2H-BaMnO3 in P63/mmc; MACE-MPA-0 (machine-learned potential) (remark: not the ground state); average volume per atom: 14.4 A^3/atom [experimental value: volume = 13.54 Å³/atom (diffraction)]
cotunnite-type calcium difluoride, (010)-oriented surface, film thickness 8.9 Å; HSE06@PBE; conduction band minimum below the vacuum level: 0.94 eV
ordered In0.5Al0.5As0.5P0.5 in Cm; PET-OMAD-S (machine-learned potential); enthalpy of mixing ΔH_mix from the Cm end members InAlAs2 and InAlP2: 2.735 meV per atom
ordered Cd0.4Hg0.2Zn0.4S in R3m; GGA-PBE; cell length a: 4.054 Å; cell parameter along the c axis: 50.22 Å
α-cristobalite-like carbon dioxide in P41212, (001)-oriented surface, film thickness 9.9 Å; HSE03; theoretical energy gap: 7.38 eV
FeNi2Al3 in P-3m1; GGA-PBEsol; aggregate compressional wave velocity VP: 6.498 km s⁻¹; S-wave velocity of the polycrystalline material: 3.085 km s⁻¹; Debye temperature derived from elastic moduli: 456.3 K
Hf4Zr2AlGa in Pmm2; r2SCAN meta-GGA; density of states within about 0.4 eV of the Fermi energy: 0.861 states/eV per atom; enthalpy of mixing ΔH_mix from the Pmm2 end members Hf2ZrAl and Hf2ZrGa: 2.037 meV per atom
Br1 Cd1 Cl5 Ti1, ultrathin sheet; GGA-PBEsol; average distance from each atom to its closest neighbor: 2.392 Å; distance between the outermost atomic planes: 2.912 Å; cell length a: 6.441 Å; b-axis lattice constant: 6.450 Å; mean separation ⟨d⟩ between chlorine and its 2 closest neighbors: 2.484 Å; mean separation ⟨d⟩ between bromine and its 2 closest neighbors: 2.610 Å
chalcopyrite CuInSe2 in I-42d, Sn substituting for In, 1 in 8; GGA-PBEsol; cell length a: 5.784 Å; cell parameter along the c axis: 11.63 Å; average distance from the dopant site to its 4 nearest neighbors: 2.717 Å; lattice volume change on a per-atom basis: 0.709 %
ordered WGe0.5Si1.5 in P4mm, (110)-oriented surface, film thickness 4.6 Å; r2SCAN meta-GGA; theoretical energy gap: 0.00 eV
Al2B3N5 in R3m, neutral Al vacancy (site 1 of 2), 40-atom cell, from the pure elements; rSCAN (remark: doubtful: it includes the strain energy of another functional's geometry); formation energy E_f: 7.58 eV
bct elemental tin in I4/mmm; GGA-PBEsol; cell length a: 3.882 Å; cell parameter along the c axis: 3.484 Å [experimental value: a = 3.182, c = 5.831 Å (diffraction)]